{"formula": "Pt2MoSi3", "sg": "Pmc21, #26", "case": "neutral Pt vacancy (VPt) (10-fold site), 24-atom cell", "xc": "DFT (r2SCAN)", "mean outward shift of the defect site's first shell of neighbours [Å]": -0.060, "largest shift of a host atom [Å]": 0.168}
{"formula": "SnAgAu2", "sg": "P4/mmm, #123", "case": "Pt-on-Ag substitution (PtAg), 1 in 8", "xc": "r2SCAN+SOC", "density of states within about 0.4 eV of the Fermi level [states/eV per atom]": 0.299}
{"formula": "AgLaOSe", "sg": "P4/nmm, #129", "xc": "r2SCAN-L", "calculated widest gap near the Fermi level [eV]": 1.517, "calculated gap between filled and empty levels [eV]": 1.517}
{"formula": "hexagonal copper(II) sulphide", "case": "neutral Cu vacancy (VCu) (3-fold site), 36-atom cell", "xc": "DFT (r2SCAN)", "mean outward shift of the defect site's first shell of neighbours [Å]": -0.048, "largest shift of a host atom [Å]": 0.063}
{"formula": "Ge2As2Te5", "sg": "P-3m1, #164", "case": "Cd-on-Ge substitution (CdGe), 25% Cd", "xc": "hybrid DFT (HSE06)", "calculated widest gap near the Fermi level [eV]": 0.536, "calculated gap between filled and empty levels [eV]": 0.536}
{"formula": "Pd3Ni3GeSi5", "sg": "P4mm", "case": "neutral Pd vacancy (next to 1 Ge and 5 Si), 48-atom cell", "xc": "DFT (r2SCAN)", "density of states within about 0.4 eV of the Fermi level [states/eV per atom]": 0.292}
{"formula": "AlNi2Ti", "sg": "P63/mmc, #194", "xc": "DFT (LDA)", "density of states within about 0.4 eV of the Fermi level [states/eV per atom]": 0.698}
{"formula": "RuCu8", "sg": "I4/mmm", "xc": "HSE12s", "density of states within about 0.4 eV of the Fermi level [states/eV per atom]": 0.391}
{"formula": "YAM (yttrium aluminium monoclinic)", "case": "neutral Y vacancy (VY) (site 4 of 4), 60-atom cell, from the pure elements", "xc": "DFT-PBEsol", "defect formation energy [eV]": 14.41}
{"formula": "ordered Cd0.5Hg0.5Te(11-20)", "sg": "P3m1, #156", "case": "11.5 Å film", "xc": "DFT (r2SCAN)", "ionization potential [eV]": 5.36}
{"formula": "Ga2AlLi3O6", "sg": "Cm, #8", "case": "neutral O vacancy (VO) (site 2 of 4), 36-atom cell, from the pure elements", "xc": "DFT (r2SCAN)", "defect formation energy [eV]": 3.31}
{"formula": "HfSiO4 (hafnium(IV) silicate)", "sg": "I41/amd, #141", "case": "Na-on-Hf substitution (NaHf), 1 in 6", "xc": "TM", "substitution energy [eV]": 12.80}
{"formula": "WZ indium monoarsenide", "case": "Si-on-As substitution (SiAs), 6.25% Si", "xc": "DFT (r2SCAN)", "calculated gap between filled and empty levels [eV]": 0.000}
{"formula": "Cu2BeCl4", "sg": "I-42m, #121", "xc": "PET-OMAD-S (machine-learned potential)", "volume [Å³ per atom]": 19.4}
{"formula": "Co2TaTi", "sg": "P4/mmm, #123", "case": "neutral Co vacancy (VCo), 32-atom cell, from the pure elements", "xc": "hybrid DFT (HSE06)", "remark": "doubtful: it includes the strain energy of another functional's geometry", "defect formation energy [eV]": 1.33}
{"formula": "Tl2SeBr6", "sg": "I4/m", "case": "(101) surface, 17.7 Å film", "xc": "PET-OMat-S (machine-learned potential)", "surface energy [J/m²]": 0.02}
{"formula": "IrY3", "sg": "Pnma, #62", "xc": "DFT (LDA)", "calculated band gap [eV]": 0.00, "measured": "band gap 0 eV (metallic, no gap)"}
{"formula": "Sn3Ga3Au4", "sg": "P3m1, #156", "case": "Cd-on-Ga substitution (CdGa) (site 1 of 3), 8.33% Cd", "xc": "SCAN+rVV10", "density of states within about 0.4 eV of the Fermi level [states/eV per atom]": 0.333}
{"formula": "D03 GaFe3", "xc": "PBEsol+DMFT", "largest lasting moment of a d shell in the paramagnet [μB]": 2.263, "largest instantaneous moment of a d shell [μB]": 2.568}
{"formula": "NbTa2HfC4", "sg": "Pmm2, #25", "case": "Ti-on-Ta substitution (TiTa) (site 2 of 2), 1 in 8", "xc": "DFT (r2SCAN)", "substitution energy [eV]": -0.77}
{"formula": "Cu2ScCaGe2", "sg": "P-3m1, #164", "xc": "SevenNet-0 (machine-learned potential)", "shear modulus (Hill average) [GPa]": 29.08, "Young's modulus (Hill average) [GPa]": 77.26, "elastic constant C11 [GPa]": 140.5, "elastic constant C12 [GPa]": 71.17, "elastic constant C13 [GPa]": 47.29, "elastic constant C33 [GPa]": 90.31}
{"formula": "V5Al2C3", "sg": "R-3m", "case": "neutral C vacancy (site 1 of 2), 40-atom cell", "xc": "hybrid DFT (HSE06)", "density of states within about 0.4 eV of the Fermi level [states/eV per atom]": 0.386}
{"formula": "Si2AsNO", "sg": "P21", "xc": "hybrid DFT (HSE06)", "mean distance from N to its 3 nearest neighbours [Å]": 1.759, "mean distance from As to its 3 nearest neighbours [Å]": 2.318}
{"formula": "Ti3C", "sg": "Immm, #71", "xc": "DFT-PBEsol", "energy of formation [eV per atom]": -0.45}
{"formula": "Pt3NiTa4Si4", "sg": "P-43m, #215", "xc": "PET-OMat-S (machine-learned potential)", "energy of formation [eV per atom]": -0.35}
{"formula": "Be2Zn3SSe4", "sg": "I-4m2", "case": "(100) surface, 5.7 Å film", "xc": "HISS", "calculated smallest direct gap [eV]": 3.531}
{"formula": "Pt2SnO6", "sg": "C2/m, #12", "case": "two-dimensional (2D) nanosheet, 2 layers", "xc": "rVV10", "electron affinity [eV]": 5.73}
{"formula": "NiCo2Rb2S4", "sg": "Fmmm, #69", "xc": "DFT (r2SCAN)", "lattice constant a [Å]": 5.770, "lattice constant b [Å]": 9.895, "lattice constant c [Å]": 14.01}
{"formula": "AuMn2S4", "sg": "Fd-3m, #227", "xc": "hybrid DFT (HSE06)", "density of states within about 0.4 eV of the Fermi level [states/eV per atom]": 0.293, "spin polarisation near the Fermi level [%]": 96.90, "largest spin moment on one atom [μB]": 3.679}
{"formula": "CoRaN3(010)", "sg": "C2/m, #12", "case": "8.9 Å film", "xc": "HISS", "calculated band gap [eV]": 0.56}
{"formula": "SrAuSi", "sg": "P3m1", "case": "neutral Si vacancy, 54-atom cell", "xc": "hybrid DFT (HSE06)", "density of states within about 0.4 eV of the Fermi level [states/eV per atom]": 0.418}
{"formula": "Ta2PdS6", "sg": "C2/m", "case": "Ir substituting for Ta, 1 in 6", "xc": "r2SCAN+D3(BJ)", "substitution energy [eV]": 3.94}